C12H4F6 (C2/c): theory against experiment

### Volume
| source | value | notes |
|---|---|---|
| r2SCAN+rVV10 | 10.15 Å³/atom | calculated |
| experiment | 10.71 Å³/atom | 110 K, diffraction |